Calculated properties

With r2SCAN meta-GGA, we obtain for V5Zn [Cmmm] (on the lattice of V5Au) (remark: without LO-TO splitting) a highest zone-center phonon frequency of 296 cm-1. With MACE-MPA-0 (machine-learned potential), we obtain for monoclinic Ba$_2$La$_2$O$_2$S$_3$ [C2/m, No. 12] a volume of 26.1 Å³/atom. With HSE06 hybrid DFT, we obtain for rhombohedral NaZrS$_2$ (sodium zirconium sulfide) [R$\bar{3}$m, No. 166] a calculated band gap of 0.00 eV. With EAM (force field), we obtain for tetragonal intermetallic CuPt$_4$ [I4/m, No. 87] a bulk modulus of 273 GPa. Calculations on trigonal Ta$_2$CN [P3m1, No. 156] with HSE06 hybrid DFT yield a lowest optical phonon at the zone centre (negative if imaginary) of 91.91 cm⁻¹. Calculations on Ga5PAs4 [I-4] with HSE06 hybrid DFT yield a calculated smallest direct gap of 1.638 eV. In experiments on Ga5PAs4 (alloy, F-43m), the band gap is 1.62 eV (300 K). Calculations on Ni2PdSi2 [P4/mbm] with DFT-LDA yield a formation energy of -0.62 eV/atom. With DFT-LDA, we obtain for trigonal Cd$_2$HgZnTe$_4$ (cadmium mercury zinc telluride) [P3m1, No. 156] an elastic constant C33 of 85.91 GPa, an elastic constant C44 of 13.63 GPa, a Poisson's ratio (Hill average) of 0.344, a longitudinal speed of sound in a polycrystal of 3.255 km/s, a transverse speed of sound in a polycrystal of 1.586 km/s and an elastic Debye temperature of 167.0 K.